First-principles data

| compound | symmetry | functional | remark | net magnetic moment μ [μB/atom] | experiment |
|---|---|---|---|---|---|
| trigonal Ru9 Ta5 Ti4 | P-3m1 | GGA-PBE | - | 0.00 | - |
| monoclinic Fe2 O7 Ti2 | Cm | r²SCAN+U | - | 0.00 | - |
| tetragonal Be1 Mn3 O4 | I-42m | r²SCAN+U | - | 0.00 | - |
| monoclinic Cs2 K1 Mn1 O4 | P2_1/m | r²SCAN+U | the magnetic order is undecided | 0.00 | - |
| GdZnI5 | C2/m | r²SCAN+rVV10 | - | 0.00 | - |
| D03 TaW3 | - | GGA-PBE | - | 0.00 | - |
| tetragonal Li1 O4 V1 Y1 | P-42_1m | r²SCAN+U | - | 0.00 | - |
| monoclinic Cr1 Hf2 Mn2 N5 | C2/m | r²SCAN | - | 0.00 | - |
| tetragonal Li1 Os1 Si1 | P4/nmm | r²SCAN | - | 0.00 | - |
| tetragonal Co4 H1 | I4/mmm | r²SCAN | - | 1.40 | - |
| Pb3SiO5 | P-1 | GGA-PBE | - | 0.00 | - |
| cubic Ba1 Te1 | F-43m | r²SCAN+rVV10 | - | 0.00 | - |
| hexagonal Br3 Mn1 Rb1 | P6_3/mmc | r²SCAN+rVV10 | - | 0.00 | - |
| orthorhombic Ca1 F7 Hf1 Rb1 | Cmcm | r²SCAN | - | 0.00 | - |
| CuAl2-type CrSb2 | - | GGA-PBE | - | 0.69 | saturation moment per atom 0.4 μB (saturation moment) |
| rhombohedral Fr1 Gd1 O7 V2 | R3m | r²SCAN | the magnetic order is undecided | 0.64 | - |
| KCoAs | P4/nmm | r²SCAN | - | 0.00 | - |
| cubic Cd1 Na2 Te1 | Fm-3m | r²SCAN+rVV10 | - | 0.00 | - |
| tetragonal Br6 N2 Ta1 Tl1 | I-4m2 | r²SCAN+rVV10 | - | 0.00 | - |
| rhombohedral B6 La1 Mn12 | R-3m | LDA | - | 0.00 | - |
| orthorhombic B1 Co4 Mn4 P3 | Pmn2_1 | r²SCAN | - | 1.18 | - |
| KAsO3 | Pbcm | r²SCAN | - | 0.00 | - |
| monoclinic Nb1 S4 | P2/m | r²SCAN+rVV10 | - | 0.00 | - |
| PmAgSb2 | P4/nmm | r²SCAN+rVV10 | 4f moments left out | 0.00 | - |